Calculated properties

Within BEEF-vdW, Ti8CoZn3 (P4/mmm) (+1.5% shear strain between [110] and [001]) is found to have a magnetic moment of 0.02 μB per atom.

Within PET-OMAD-S+D3(BJ) (machine-learned potential), Ga2AsP (Pmc21) is found to have a GH of 41.66 GPa, an isotropic Young's modulus in the Voigt–Reuss–Hill (VRH) scheme of 106.1 GPa, a Poisson's ratio (Hill) of 0.273, an empirically estimated Vickers hardness of 6.291 GPa, a polycrystalline P-wave velocity of 5.207 km/s and a vt (polycrystal) of 2.910 km/s.

Within r2SCAN-L, Ca3In2O6 (I4/mmm, tetragonal) (under an applied pressure of 6 GPa) is found to have a median energy of optical transitions of 7.520 eV.

Within DFT-r2SCAN, Ga2F3 (C2/m, monoclinic) (under an applied pressure of 16 GPa) is found to have a theoretical Eg (direct) of 2.563 eV.

Cd2Mg4S3Se3 (P3m1, trigonal) was studied in DFT-r2SCAN, where its single-crystal elastic constant C13 equals 37.44 GPa, its single-crystal elastic constant C33 equals 90.42 GPa, its single-crystal elastic constant C44 equals 15.65 GPa, its Poisson's ratio (Hill) equals 0.351, its polycrystalline P-wave velocity equals 4.693 km/s and its vt (polycrystal) equals 2.251 km/s.

Within optPBE-vdW, CoNi5S8 (F-43m, cubic) is found to have an electronic DOS in a window of about ±0.4 eV centered on the Fermi energy of 0.593 states/eV per atom.

In experiments on unstrained C4H4N8O2 (P21/c), the volume is 10.03 Å³/atom (153 K, diffraction). Within MACE-MPA-0+D3(BJ) (machine-learned potential), C4H4N8O2 (P21/c) (-1.2% uniaxial strain along [001]) is found to have a volume per atom of 11.0 Å3/atom.

Within SevenNet-0 (machine-learned potential), MnRu5Si4 (P4/mmm, tetragonal) (remark: not the ground state) is found to have a GH of 62.38 GPa, an isotropic Young's modulus in the Voigt–Reuss–Hill (VRH) scheme of 173.2 GPa, a single-crystal elastic constant C11 of 345.0 GPa, a single-crystal elastic constant C12 of 203.9 GPa, a single-crystal elastic constant C13 of 221.3 GPa and a single-crystal elastic constant C33 of 352.1 GPa.